DFT results

vdW-DF3-opt2 predicts that sodium metaborate [Cmc2₁] (ε_[010] = +3%, uniaxial) (remark: doubtful: it relaxed to a cell whose proportions differ from the given one's by over 8%) has a computed bandgap of 4.20 eV.
MACE-MPA-0 (machine-learned potential) predicts that PdPt₃Ni₄Ge₂Si₂ [I4mm] has a transverse wave speed c_T in a polycrystalline solid of 1.747 km s⁻¹ and a Debye temperature Θ_D from the average sound velocity of 248.2 K.
PET-MAD-S 1.6 (machine-learned potential) gives Mg₅PdGa [P4/mmm] a bulk modulus B_0 of 49 GPa.
DFT-r2SCAN predicts that wurtzite lanthanum mononitride [P6₃mc] has a cell length a of 4.158 Å, a c-axis lattice parameter of 5.834 Å, a calculated density of 5.815 g/cm^3, a mean NN distance of 2.443 Å and a shortest interatomic distance involving La of 2.443 Å. As measured, LaN (Fm-3m) has a density of 6.9 g/cm³ (X-ray density).
SevenNet-l3i5 (machine-learned potential) predicts that LaTiPt2Zn [I-4m2] (+2.25% biaxial strain in the (100) plane) has a lowest optical-branch frequency at the BZ center (negative for an imaginary mode) of 47.32 cm⁻¹.
Stillinger-Weber (force field) gives Cd₂Zn₂Se₃Te [Cm] a lowest optical-branch frequency at the BZ center (negative for an imaginary mode) of 70.98 cm⁻¹.
DFT-r2SCAN gives BeCuGaSe₃ [Cm] a mean atomic volume of 20.2 A^3/atom.
DFT-r2SCAN predicts that Al₂S₂Se [I4₁md] (remark: without LO-TO splitting) has a highest phonon wavenumber at q = 0 (without LO–TO splitting) of 506 cm⁻¹.
PBEsol+DMFT gives quaternary Heusler CrFeCoGa [F-43m] a largest paramagnetic-state d-shell local moment at long times of 2.333 μB and a largest equal-time local magnetic moment of any d shell of 2.743 μB.
DFT-PBEsol gives A15 V₃Ge [Pm3̄n] (ε_[001] = -1.5%, uniaxial) a mean atomic volume of 13.0 A^3/atom. Measurements on unstrained V3Ge (Pm-3n) find a volume of 13.65 Å³/atom (diffraction).
DFT-PBEsol predicts that titanium monosilicide [P4/mmm] (at the lattice parameters of TiAl) has a near-Fermi-level density of states (DOS, window half-width ≈ 0.2 eV) of 0.554 states/eV per atom, a ħω_p (directional average) of 5.254 eV, an unscreened plasma energy in the basal plane of 5.250 eV, a c-axis unscreened plasma energy of 5.262 eV, a direction-averaged ρλ of 10.44 10⁻¹⁶ Ω m² and a ρλ perpendicular to the c-axis of 10.53 10⁻¹⁶ Ω m².
DFT-PBEsol gives NaZn₂AlS₄ [I4̄2m] a mean atomic volume of 20.8 A^3/atom.
PET-MAD-S 1.6 (machine-learned potential) predicts that LaPdAs2 [R-3m] (remark: doubtful: it relaxed to a cell whose proportions differ from the given one's by over 8%) has a mean atomic volume of 21.3 A^3/atom.
vdW-DF2 gives LaAu2Si2 [I4/mmm] an enthalpy of formation of -0.45 eV atom⁻¹.
DFT-HSE06 predicts that IrNiCu [I4mm] has a lowest optical-branch frequency at the BZ center (negative for an imaginary mode) of 130.4 cm⁻¹.
DFT-r2SCAN gives Ga₃NP₂ [I4̄m2] (ε = -3% along [001], all other strain components zero) an E(ε) − E(0) of 7.835 meV per atom and a uniaxial stress (tension positive) of -4.912 GPa.